TiSi3C4 [P3m1, no. 156]
functional: DFT (PBEsol)
a-axis length: 3.122 angstrom
lattice parameter c: 10.38 angstrom
ρ: 3.413 g/cm^3
average nearest-neighbor distance ⟨dNN⟩: 1.905 angstrom

beta-NaN3, +2% axial strain in the [0001] direction
functional: r2SCAN meta-GGA
a-axis length: 3.560 angstrom
lattice parameter c: 15.58 angstrom
ρ: 1.894 g/cm^3
average nearest-neighbor distance ⟨dNN⟩: 1.509 angstrom
minimum first-shell distance around Na: 2.497 angstrom
longest Na–X distance (X = first-shell neighbor): 2.497 angstrom
expt.: unstrained NaN3 (hexagonal, R-3m): density 1.846 g/cm³ (293 K); unstrained NaN3 (β, R-3m): a = 3.646, c = 15.223 Å (single crystal, X-ray diffraction)

Cd2SSe [P-4m2, no. 115], -1% axial strain in the [001] direction
functional: DFT (PBEsol)
a-axis length: 4.234 angstrom
lattice parameter c: 5.897 angstrom
ρ: 5.276 g/cm^3
average nearest-neighbor distance ⟨dNN⟩: 2.560 angstrom
minimum first-shell distance around Se: 2.622 angstrom
longest Se–X distance (X = first-shell neighbor): 2.622 angstrom

wurtzite AlN [P63mc]
functional: DFT (PBEsol)
a-axis length: 3.113 angstrom
lattice parameter c: 4.982 angstrom
ρ: 3.256 g/cm^3
average nearest-neighbor distance ⟨dNN⟩: 1.891 angstrom
minimum first-shell distance around N: 1.891 angstrom
longest N–X distance (X = first-shell neighbor): 1.903 angstrom
expt.: a = 3.112 Å (wurtzite, 300 K), density 3.26 g/cm³ (2H)

CuInTe2 [I-42d], at 3 GPa
functional: DFT (PBEsol)
a-axis length: 6.080 angstrom
lattice parameter c: 12.17 angstrom
ρ: 6.400 g/cm^3
average nearest-neighbor distance ⟨dNN⟩: 2.574 angstrom
minimum first-shell distance around Cu: 2.509 angstrom
longest Cu–X distance (X = first-shell neighbor): 2.509 angstrom
expt.: CuInTe2 (chalcopyrite, I-42d) at ambient pressure: a = 6.179, c = 12.365 Å (298 K), density 6.1 g/cm³

Ga2AlN3 [P3m1, no. 156]
functional: DFT (PBEsol)
a-axis length: 3.154 angstrom
lattice parameter c: 7.725 angstrom
ρ: 5.200 g/cm^3
average nearest-neighbor distance ⟨dNN⟩: 1.919 angstrom

sinoite (Si2N2O), +2% axial strain in the [010] direction
functional: DFT (PBEsol)
a-axis length: 8.885 angstrom
lattice parameter b: 5.631 angstrom
lattice parameter c: 4.859 angstrom
ρ: 2.737 g/cm^3
average nearest-neighbor distance ⟨dNN⟩: 1.671 angstrom
minimum first-shell distance around Si: 1.633 angstrom
expt.: Si2N2O (Cmc21): a = 8.872, b = 5.492, c = 4.849 Å (diffraction, on the paper's own axes); unstrained Si2N2O (sinoite, Cmc21): density 2.84 g/cm³

YGaN2 [P-4m2, no. 115], biaxial ε∥ = -3%, (001) plane
functional: DFT (PBEsol)
a-axis length: 3.355 angstrom
lattice parameter c: 5.016 angstrom
ρ: 5.490 g/cm^3
average nearest-neighbor distance ⟨dNN⟩: 2.047 angstrom
minimum first-shell distance around Ga: 1.996 angstrom
longest Ga–X distance (X = first-shell neighbor): 1.996 angstrom

zinc-blende InP, P = 1.5 GPa
functional: DFT (PBEsol)
a-axis length: 5.838 angstrom
ρ: 4.868 g/cm^3
average nearest-neighbor distance ⟨dNN⟩: 2.528 angstrom
minimum first-shell distance around In: 2.528 angstrom
longest In–X distance (X = first-shell neighbor): 2.528 angstrom
ΔV/V: -2.103 %
expt.: InP (F-43m) at ambient pressure: density 4.78 g/cm³ (single crystal, 298 K); InP (zincblende, F-43m) at ambient pressure: a = 5.869 Å (table headed low temperature)

argutite (GeO2), P = 1.5 GPa
functional: DFT (PBEsol)
a-axis length: 4.418 angstrom
lattice parameter c: 2.883 angstrom
ρ: 6.175 g/cm^3
average nearest-neighbor distance ⟨dNN⟩: 1.883 angstrom
minimum first-shell distance around Ge: 1.883 angstrom
longest Ge–X distance (X = first-shell neighbor): 1.912 angstrom
expt.: GeO2 (P42/mnm) at ambient pressure: a = 4.396 Å (298 K, X-ray powder diffraction); GeO2 (tetragonal, P42/mnm) at ambient pressure: density 6.24 g/cm³

cubic AlAs, biaxial ε∥ = -0.8%, (111) plane
functional: DFT (PBEsol)
a-axis length: 5.663 angstrom
ρ: 3.727 g/cm^3
average nearest-neighbor distance ⟨dNN⟩: 2.450 angstrom
minimum first-shell distance around As: 2.450 angstrom
longest As–X distance (X = first-shell neighbor): 2.460 angstrom
out-of-plane strain normal to (111): 0.442 %
expt.: unstrained AlAs (zincblende, F-43m): a = 5.661 Å (298 K), density 3.74 g/cm³ (300 K)

rock-salt SrO [Fm-3m, no. 225]
functional: DFT (PBEsol)
a-axis length: 5.133 angstrom
ρ: 5.089 g/cm^3
average nearest-neighbor distance ⟨dNN⟩: 2.566 angstrom
expt.: a = 5.16 Å (rocksalt, 298 K), density 4.99 g/cm³ (rock salt, 300 K, X-ray density)

cubic Laves phase Au2Bi, P = 4 GPa
functional: DFT (PBEsol)
a-axis length: 7.864 angstrom
ρ: 16.47 g/cm^3
average nearest-neighbor distance ⟨dNN⟩: 2.940 angstrom
minimum first-shell distance around Au: 2.780 angstrom
longest Au–X distance (X = first-shell neighbor): 2.780 angstrom
ΔV/V: -2.934 %
expt.: Au2Bi (maldonite, Fd-3m) at ambient pressure: density 15.46 g/cm³ (synthetic); Au2Bi (Fd-3m) at ambient pressure: a = 7.958 Å

layered LiRhO2 [R-3m]
functional: DFT (PBEsol)
a-axis length: 3.050 angstrom
lattice parameter c: 13.91 angstrom
ρ: 6.304 g/cm^3
average nearest-neighbor distance ⟨dNN⟩: 2.082 angstrom
minimum first-shell distance around O: 2.053 angstrom
longest O–X distance (X = first-shell neighbor): 2.167 angstrom
expt.: a = 3.018, c = 14.2 Å (powder)

rock-salt BaSe [Fm-3m]
functional: DFT (PBEsol)
a-axis length: 6.565 angstrom
ρ: 5.077 g/cm^3
average nearest-neighbor distance ⟨dNN⟩: 3.283 angstrom
minimum first-shell distance around Ba: 3.283 angstrom
longest Ba–X distance (X = first-shell neighbor): 3.283 angstrom
expt.: a = 6.59 Å (rock salt), density 5.02 g/cm³ (B1)

Na2PtH4 [I4/mmm, no. 139], biaxial ε∥ = +1%, (001) plane
functional: DFT (PBEsol)
a-axis length: 5.244 angstrom
lattice parameter c: 6.608 angstrom
ρ: 4.480 g/cm^3
average nearest-neighbor distance ⟨dNN⟩: 1.890 angstrom
minimum first-shell distance around Na: 2.492 angstrom
longest Na–X distance (X = first-shell neighbor): 2.492 angstrom
expt.: unstrained Na2PtH4 (I4/mmm): a = 5.27, c = 6.8 Å (diffraction)

RhO2 [P42/mnm], -3% biaxial strain in the (110) plane
functional: DFT (PBEsol)
a-axis length: 4.440 angstrom
lattice parameter c: 2.986 angstrom
ρ: 7.619 g/cm^3
average nearest-neighbor distance ⟨dNN⟩: 1.905 angstrom
minimum first-shell distance around Rh: 1.872 angstrom
longest Rh–X distance (X = first-shell neighbor): 1.955 angstrom
expt.: unstrained RhO2 (P42/mnm): a = 4.486, c = 3.088 Å (powder), density 7.2 g/cm³

MgZn2O3 [I4/mmm, no. 139]
functional: DFT (PBEsol)
a-axis length: 3.012 angstrom
lattice parameter c: 12.74 angstrom
ρ: 5.836 g/cm^3
average nearest-neighbor distance ⟨dNN⟩: 2.119 angstrom

ZrSiO4 [I4_1/amd, no. 141]
functional: DFT (PBEsol)
remark: doubtful
a-axis length: 6.618 angstrom
avg. NN distance at the Zr site (8 neighbors): 2.197 angstrom
expt.: a = 6.607, c = 5.982 Å (zircon)

Pb [Fm-3m, no. 225], P = 2 GPa
functional: DFT (PBEsol)
a-axis length: 4.873 angstrom
ρ: 11.89 g/cm^3
average nearest-neighbor distance ⟨dNN⟩: 3.446 angstrom
minimum first-shell distance around Pb: 3.446 angstrom
longest Pb–X distance (X = first-shell neighbor): 3.446 angstrom
ΔV/V: -3.732 %
expt.: Pb (Fm-3m) at ambient pressure: a = 4.95 Å (polycrystal, 298 K, X-ray powder diffraction), density 11.36 g/cm³ (293 K, rolled)

chalcopyrite LiGaTe2
functional: DFT (PBEsol)
a-axis length: 6.319 angstrom
lattice parameter c: 11.76 angstrom
ρ: 4.693 g/cm^3
average nearest-neighbor distance ⟨dNN⟩: 2.649 angstrom
expt.: a = 6.338, c = 11.701 Å (chalcopyrite, 300 K, powder XRD)

bcc Mo
functional: DFT (PBEsol)
a-axis length: 3.132 angstrom
ρ: 10.37 g/cm^3
average nearest-neighbor distance ⟨dNN⟩: 2.712 angstrom
average bond length from Mo to its 8 closest atoms: 2.712 angstrom
expt.: a = 3.147 Å (bcc, powder, 298 K, filings annealed 1000 C for 3 h), density 10.2 g/cm³ (bcc, 298 K)

rock-salt CaS [Fm-3m, no. 225], P = 4 GPa
functional: DFT (PBEsol)
a-axis length: 5.525 angstrom
ρ: 2.841 g/cm^3
average nearest-neighbor distance ⟨dNN⟩: 2.762 angstrom
minimum first-shell distance around Ca: 2.762 angstrom
longest Ca–X distance (X = first-shell neighbor): 2.762 angstrom
ΔV/V: -5.584 %
expt.: CaS (Fm-3m) at ambient pressure: a = 5.689 Å (powder, X-ray diffraction); CaS (cubic, Fm-3m) at ambient pressure: density 2.59 g/cm³ (298 K)

6H-SiC, +0.8% axial strain in the [0001] direction
functional: DFT (PBEsol)
a-axis length: 3.078 angstrom
lattice parameter c: 15.24 angstrom
ρ: 3.195 g/cm^3
average nearest-neighbor distance ⟨dNN⟩: 1.888 angstrom
minimum first-shell distance around C: 1.887 angstrom
longest C–X distance (X = first-shell neighbor): 1.906 angstrom
expt.: unstrained SiC (6H, P63mc): a = 3.073, c = 15.079 Å, density 3.21 g/cm³